First-principles data

TaSiAs (P4/nmm) by r2SCAN → bulk modulus 169 GPa
SmNi2As2 (I4/mmm) by PBEsol → resistivity at 300 K of a square wire 8 nm wide 34.2 μΩ cm
Zr4Ta2C5 (C2/m, No. 12) by r2SCAN → calculated band gap 0.00 eV
AlNbO4 (P2/c, No. 13) by MPB, on r²SCAN with the gap of HSE06 → shortest wavelength at which a waveguide's dispersion is anomalous 598 nm
Sc2MgN (P63/mmc, No. 194) by r2SCAN → volume 17.8 Å³ per atom
AuCdSn (F-43m, No. 216) by r2SCAN → density 10.10 g/cm³, energy above competing phases -39 meV/atom, cohesive energy 2.76 eV/atom, states at Fermi level 0.29 per eV per atom
Ga2SnTe (I-42d, No. 122) by HSE06 with independent particles, at long wavelengths → long-wave birefringence by independent particles on HSE06's bands 0.053, long-wave refractive index by independent particles on HSE06's bands 3.59
Zr6Ge2O (P4/mnc, No. 128) by r2SCAN → ratio of the second-greatest to the greatest of the three principal plasma energies 0.96, share of sunlight that a flat surface absorbs 43 %, transmittance of daylight through a film 200 nm thick 0.00 %, plasmonic quality −ε1/ε2 at 555 nm 0.00, reflectance at 555 nm 50 %, contrast of the reflectance between polarisations at 555 nm 7 points
KBaPO4 (Pnma, No. 62) by r2SCAN → formation energy -2.90 eV per atom
LiScS2 (R-3m, No. 166) by r2SCAN → shear modulus 39 GPa, Young's modulus 97 GPa
TaNb2C3 (C2/m, No. 12), (10-1) slab by r2SCAN → work function 3.61 eV
MnAu2 (I4/mmm, No. 139), (103) slab by r2SCAN → work function 4.61 eV
ordered Mg0.25Zn0.75O (Cm, No. 8) by Slack's formula on r²SCAN's elastic constants → lattice thermal conductivity at 300 K by Slack's formula 3.4 W/(m K)
Ti3GeO8 (P2/m, No. 10), temperature: 300, grain: 20 by r2SCAN → lattice thermal conductivity in its best direction at 300 K by the Boltzmann equation in r2SCAN 8.76 W/(m K), mean lattice thermal conductivity with one isotope of each element at 300 K by the Boltzmann equation in r2SCAN 5.92 W/(m K), share of the heat-carrying phonons' scattering that is by four-phonon collisions at 300 K by the Boltzmann equation in r2SCAN 17.4 %, free path beyond which half of the heat is carried at 300 K by the Boltzmann equation in r2SCAN 6.3 nm, lattice thermal conductivity along a at 300 K by the Boltzmann equation in r2SCAN 4.09 W/(m K), lattice thermal conductivity along b at 300 K by the Boltzmann equation in r2SCAN 8.76 W/(m K)
clinopyroxene MgGeO3 (C2/c) by harmonic phonons in HSE06 (as a correction to r²SCAN's) → root-mean-square displacement of O along one axis at 298 K by HSE06 0.075 Å, mean frequency of O's phonons by HSE06 494 cm⁻¹
Zr8C4N3 (C2/m, No. 12) by r2SCAN → shear modulus 154 GPa, Young's modulus 374 GPa
BaSnF6 (R-3, No. 148) by r²SCAN+rVV10 → bulk modulus 50 GPa
Mg2ZnBN3 (P63/mmc, No. 194) by AMSET without the carriers' screening of phonons (r²SCAN's bands fitted to HSE06's, with spin-orbit coupling) → share of polar phonons in the pure crystal's scattering of electrons at 900 K 99 %, ratio of the best axis's peak power factor with electrons at 900 K by AMSET to the worst axis's at that doping 1.8, peak power factor with electrons at 900 K by AMSET along the best axis 4.1 μW/(cm K²), conductivity with 10¹⁹ electrons per cm³ at 900 K by AMSET 34 S/cm, mobility with 10¹⁹ electrons per cm³ at 900 K by AMSET 21 cm²/(V s)
Pr2Si (Pnma, No. 62) by r2SCAN (remark: 4f moments left out) → magnetic moment 0.60 μB per atom
Ag2InGaS4 (I-42m, No. 121) by r2SCAN → density 4.78 g/cm³, energy above competing phases 19 meV/atom, cohesive energy 3.42 eV/atom
Sc2Ni2In (P4/mbm, No. 127) by r²SCAN+rVV10 → ratio of the second-greatest to the greatest of the three principal plasma energies 0.58, share of sunlight that a flat surface absorbs 38 %, transmittance of daylight through a film 10 nm thick 26 %, plasmonic quality −ε1/ε2 at 633 nm 0.18, reflectance at 633 nm 57 %, contrast of the reflectance between polarisations at 633 nm 1 points
scheelite ZrGeO4 by r²SCANh → volume 10.4 Å³ per atom; vs experimental value: volume 10.41 Å³/atom (diffraction)
Li3OBr antiperovskite by Boltzmann equation in r²SCAN → share of the lattice thermal conductivity that is tunnelling between modes at 300 K by the Boltzmann equation in r2SCAN 7.74 %, ratio of the best direction's lattice thermal conductivity to the worst's at 300 K by the Boltzmann equation in r2SCAN 1.00, lattice thermal conductivity in its worst direction at 300 K by the Boltzmann equation in r2SCAN 5.11 W/(m K), mean width of the phonons, as a share of their frequency, at 300 K by the Boltzmann equation in r2SCAN 4.06 %, mean lattice thermal conductivity in r2SCAN at 300 K 5.11 W/(m K)
SmZnSb2 (C2221, No. 20), (131) slab by r2SCAN → surface energy 0.47 J/m²